## cubic Li3Au (space group No. 225)
PET-OMat-S (machine-learned potential) results
cell volume per atom: 15.5 Å³/atom
observed: volume 15.64 Å³/atom (diffraction)

## GeBi2S4 (space group R-3m)
DFT (LDA) results
remark: doubtful: it relaxed to a cell whose proportions differ from the given one's by over 8%
cell volume per atom: 21.3 Å³/atom

## Pb5Se2Te3 (space group C2/m), +0.5% biaxial strain in the (001) plane
DFT (LDA) results
cell volume per atom: 30.3 Å³/atom

## orthorhombic CoNiGeSi (space group No. 25)
SevenNet-0 (machine-learned potential) results
cell volume per atom: 12.2 Å³/atom

## tetragonal In5PAs4 (space group No. 119), (001) biaxial strain, ε = +4.5%
DFT-PBE results
cell volume per atom: 30.1 Å³/atom

## R8 Si, (0001) biaxial strain, ε = +0.5%
DFT-PBEsol results
cell volume per atom: 17.9 Å³/atom
observed: unstrained Si (Fd-3m): volume 20.02 Å³/atom (298 K, diffraction)

## monoclinic AgCu7O4 (space group No. 10)
DFT-PBEsol results
cell volume per atom: 13.1 Å³/atom

## tetragonal W5Ge3 (space group No. 140)
PET-OMat-S (machine-learned potential) results
cell volume per atom: 15.5 Å³/atom

## rhombohedral IrCo (space group No. 166), (0001) biaxial strain, ε = -0.75%
DFT-PBE results
remark: not the ground state
cell volume per atom: 12.8 Å³/atom

## Hf2NbN3 (space group I4/mmm), -2.4% uniaxial strain along [001]
DFT-PBEsol results
cell volume per atom: 10.9 Å³/atom

## monoclinic LuGa3O6 (space group No. 8)
DFT-PBE results
cell volume per atom: 12.7 Å³/atom

## cubic Sr4SeS3 (space group No. 221)
DFT-PBEsol results
cell volume per atom: 27.5 Å³/atom

## As4S3Te3 (space group C2/m)
r²SCAN+rVV10 results
cell volume per atom: 24.9 Å³/atom

## HfCrSb2 (space group P-3m1), -1% biaxial strain in the (0001) plane
PET-OMat-S (machine-learned potential) results
cell volume per atom: 22.6 Å³/atom

## orthorhombic Ti3NbCo12 (space group No. 65), P = 10 GPa
LAK results
cell volume per atom: 11.3 Å³/atom

## GeBiSbTe4 (space group R3m)
rev-vdW-DF2 results
cell volume per atom: 32.2 Å³/atom